Computed values

| formula | space group | system | theory | result | experiment |
|---|---|---|---|---|---|
| Sr3Sc2Ag2O5Se2 | I4/mmm | - | r2SCAN+D3(BJ) | computed band-gap energy 1.83 eV | band gap = 2.4 eV (polycrystal, 295 K, diffuse reflectance) |
| SrIn4AgPd2 | Immm | - | r2SCAN+SOC | V/N 22.4 Å3/atom | - |
| IrRh | R-3m | - | TM | V/N 13.9 Å3/atom | - |
| NaAg4Br5 | I4/mmm | biaxially strained by -1.6% in the (001) plane | r²SCAN | V/N 24.1 Å3/atom | - |
| Li2MgBr2Cl2 | Cmmm | - | GGA-PBEsol | modulus of rigidity (Hill average) 13.66 GPa; Young's modulus (Voigt–Reuss–Hill average) 34.73 GPa; maximum zone-centre phonon frequency ω_max of the modelled cell 352.9 1/cm; mixing enthalpy with respect to Cmmm Li2MgBr4 and Cmmm Li2MgCl4 9.177 meV per atom; Poisson's ratio from the Hill-averaged bulk and shear moduli 0.271; longitudinal sound velocity v_l (polycrystalline) 3.774 km s⁻¹ | - |
| MgIn2Te4 | P-42m | - | BLYP | Debye temperature (elastic) 156.5 K | - |
| hexagonal TaB2 | - | uniaxial strain ∥ [11-20]: -2% | r²SCAN | lattice parameter a 3.076 Å; c lattice constant 3.338 Å; ρ 12.43 g/cm³; mean nearest-neighbour (NN) spacing 1.979 Å; distance from boron to the closest atom in its first coordination shell 1.757 Å; distance from B to its farthest first-shell neighbor 1.786 Å | unstrained TaB2 (P6/mmm): density = 12.58 g/cm³; unstrained TaB2 (hexagonal, P6/mmm): a = 3.088, c = 3.226 Å |
| LiTlCl2 | Cmcm | - | HSE06 | bulk elastic modulus 21 GPa | - |
| Ba2SbH | P4/nmm | - | r²SCAN | V/N 32.3 Å3/atom | - |
| CdRhNiPb | F-43m | - | HISS | computed band-gap energy 0.00 eV | - |
| RbMgSbI6 | P312 | 8 GPa | GGA-PBEsol | lowest Γ-point phonon frequency excluding acoustic modes (imaginary reported as negative) -45.36 1/cm; average electronic part of the relative permittivity 6.248; static refractive index n(0) averaged over directions 2.500; birefringence (n_e − n_o) -0.061 | - |
| tetragonal GeO2 | - | biaxially strained by +2% in the (110) plane | HSE06 | computed band-gap energy 3.14 eV | unstrained GeO2 (rutile, P42/mnm): optical gap = 5.35 eV (direct-allowed transition) |
| YMnPb | P6_3/mmc | - | r2SCAN+rVV10 | DOS within ~0.2 eV of E_F 0.877 states/eV per atom; spin polarisation near the Fermi level -54.73 %; largest atomic spin magnetic moment 4.172 μB | - |
| RhPdZnAl | P4mm | at 12 GPa | HSE06 | V/N 12.9 Å3/atom | - |
| TaCu2Ga3 | P4/mmm | - | vdW-DF2 | heat of formation 0.13 eV/atom | - |
| In2Bi | P6_3/mmc | - | GGA-PBEsol | heat of formation 0.00 eV/atom | - |